When Hf2ZrTiSe8 [#82] is calculated with r²SCAN, the calculated energy gap is 0.48 eV.
We ran GGA-PBEsol on PbZrO3 [#38] (-3% biaxial strain in the (100) plane) and found that its calculated energy gap is 2.62 eV.
When Ge2Sb2SeTe4 [#8] is calculated with GGA-PBE (remark: doubtful: the gap is so narrow that the bands may be crossed or inverted), the calculated energy gap is 0.04 eV. In the lab, Ge2Sb2SeTe4 (alloy, R-3m) shows a band gap of 0.59 eV (film, FTIR reflectance and ellipsometry).
When a two-dimensional structure of CdSeMoO6 is calculated with PBE0@PBE, the calculated energy gap is 5.79 eV.
When zinc-blende InP [F-43m] (+2% biaxial strain in the (001) plane) is calculated with DFT-LDA, the calculated energy gap is 0.28 eV. As measured, unstrained InP (zincblende, F-43m) has a band gap of 1.34 eV (300 K, direct).
When Fe3Au3O8 [#155] (-2% biaxial strain in the (0001) plane) is calculated with GGA-PBEsol, the calculated energy gap is 0.00 eV.
We ran optB88-vdW on 3R-MoTe2 [R3m] (at 1 GPa) and found that its calculated energy gap is 0.66 eV. In the lab, MoTe2 (P63/mmc) at ambient pressure shows a band gap of 1.0 eV (single crystal, resistivity versus temperature).
We ran HSE06@PBE on wurtzite LiBr and found that its calculated energy gap is 5.97 eV. Experiment gives LiBr (Fm-3m) a band gap of 7.6 eV.
We ran GGA-PBE on a sheet of InSbSe2Te and found that its calculated energy gap is 0.00 eV.
We ran PBE0 on LiBiV4O12 [P-1] (at 2.5 GPa) and found that its calculated energy gap is 3.27 eV.
We ran r²SCAN on orthorhombic LaScO3 [Pnma] (+3% uniaxial strain along [100]) and found that its calculated energy gap is 4.41 eV. Experiment gives unstrained LaScO3 (Pnma) a band gap of 6.0 eV (onset of optical conductivity).
We ran GGA-PBE on ordered RuGe0.25Si0.75 [#146] and found that its calculated energy gap is 0.18 eV.
When SnGeC2 [Cm] (+1% biaxial strain in the (001) plane) is calculated with GGA-PBEsol, the calculated energy gap is 1.81 eV.
When Ge2CO6 [#21] (on the lattice of Si2CO6) is calculated with HSE06@PBE, the calculated energy gap is 6.15 eV.
We ran LAK on ordered Ta0.5Nb0.5P [#7] (Pc order with 75% unlike pairs) and found that its calculated energy gap is 0.00 eV.
When BN [F-43m] is calculated with GW (G0W0 from LDA), the calculated energy gap is 6.32 eV. As measured, it has a band gap of 6.4 eV (zincblende, 300 K).